rhombohedral TaNbC₂ (space group No. 166), N_C defect, 1 in every 14 substituted by DFT-PBEsol => a-axis lattice constant 3.141 Å, lattice constant c 15.40 Å, average distance from the dopant site to its 6 nearest neighbors 2.270 Å, ΔV_atom/V_atom -0.203 %
monoclinic GeSi₃C₃Sn (space group No. 8) by DFT-PBE => electronic DOS in a window of about ±0.4 eV centered on the Fermi energy 0.117 states/eV per atom
rhombohedral strontium nitride chloride (Sr₂NCl) (space group No. 166), C_N defect, +1% (0001) epitaxial strain, dopant fraction 1/7 by DFT-PBE => total spin magnetic moment of the cell 0.999 μ_B, max. atomic spin moment m_s 0.311 μ_B
rhombohedral nickel monoaluminide (NiAl) (space group No. 166) by DFT-PBE => cell volume per atom 12.6 Å³ per atom; vs measured: NiAl (Pm-3m): volume = 11.96 Å³/atom (diffraction)
orthorhombic MgZn₂O₃(010) surface (space group No. 44), thickness t = 9.7 Å by DFT-r2SCAN => electron affinity (EA) 4.07 eV
monoclinic SiSn (space group No. 8), Ge_Si defect (site 5 of 5), 1 in every 15 substituted by DFT-r2SCAN => substitution energy -0.22 eV
orthorhombic Ti₄VN₅(001) surface (space group No. 71), thickness t = 14.8 Å by DFT-PBEsol => surface formation energy 2.98 J m-2
trigonal TaMoSe₃Te (space group No. 156) by rev-vdW-DF2 => formation enthalpy -0.58 eV/atom
wurtzite beryllium telluride, V_Be[0] defect, 48-atom supercell by DFT-PBEsol (remark: doubtful) => total spin magnetic moment of the cell 0.498 μ_B, max. atomic spin moment m_s 0.030 μ_B
tetragonal SrCu₂As₂(101) surface (space group No. 139), thickness t = 7.7 Å by DFT-r2SCAN => work function Φ 4.79 eV
trigonal Ti₃CN₂(10-10) surface (space group No. 164), thickness t = 10.5 Å by DFT-PBE => work function Φ 3.85 eV
antimony trisulfide (Sb₂S₃), sheet by HSE06@PBE => calculated band gap 1.72 eV
YI3 (space group R-3) by PBE+D3(BJ) => cell volume per atom 41.2 Å³ per atom; vs measured: volume = 42.23 Å³/atom (293 K, diffraction)
monoclinic TiPdSi₂ (space group No. 11) by PET-OMAD-S (machine-learned potential) (remark: doubtful: it relaxed to a cell whose proportions differ from the given one's by over 8%) => modulus of rigidity (Hill average) 29.98 GPa, E_VRH 84.13 GPa
cubic MgAl₂ (space group No. 227), V_Al[0] defect, 48-atom supercell by DFT-PBEsol => avg. 1NN radial relaxation around the defect (+ outward, − inward) -0.098 Å, maximum host-atom displacement Δr_max 0.109 Å
GeSb₂Se₂Te₂, V_Sb[0] defect (next to 6 Te) in a sheet, 28-atom supercell by DFT-PBEsol => thickness between the outermost atoms 10.65 Å, avg. 1NN radial relaxation around the defect (+ outward, − inward) -0.137 Å, maximum host-atom displacement Δr_max 0.507 Å
rhombohedral K₄ZnAsP (space group No. 160) by DFT-PBE => effective mass of electrons 0.25 m_e
monoclinic Sn₂GeSi₃N₈ (space group No. 6), Ge_Si[0] defect (site 3 of 3), 28-atom supercell by DFT-PBEsol => calculated largest energy gap near the Fermi level 1.895 eV, calculated HOMO-LUMO gap 1.895 eV
ZrTa4C5 (space group R-3m), Mn substituting for Zr, 1 in 4 by SevenNet-l3i5 (machine-learned potential) => substitution energy 3.38 eV
W₂MoS₅Se, V_S[0] defect (site 3 of 5) in a sheet, 27-atom supercell by DFT-PBE (remark: doubtful) => electron affinity (EA) 4.77 eV
rhombohedral LiAgTa₂O₆ (space group No. 146), V_Ag[0] defect, 40-atom simulation cell, with respect to the elemental phases by DFT (LDA) (remark: doubtful: it includes the strain energy of another functional's geometry) => E_form 1.01 eV
trigonal InAl₂P₂As(11-20) surface (space group No. 156), thickness t = 8.0 Å by revTPSS (remark: doubtful: it includes the strain energy of another functional's geometry) => surface formation energy 0.63 J m-2
monoclinic ZrSnS₄ (space group No. 10), sheet, 3L by PBE+D3(BJ) => electron affinity (EA) 6.39 eV
Pt2Mo-type VNi₂ (space group No. 71) by DFT-PBEsol => a-axis lattice constant 2.495 Å, unit cell dimension b 3.521 Å, lattice constant c 7.504 Å, calculated density 8.479 g/cm^3, mean distance to the closest neighbouring atom 2.487 Å, minimum distance between any two atoms 2.485 Å; vs measured: a = 2.559, b = 3.549, c = 7.641 Å (diffraction, on the paper's own axes)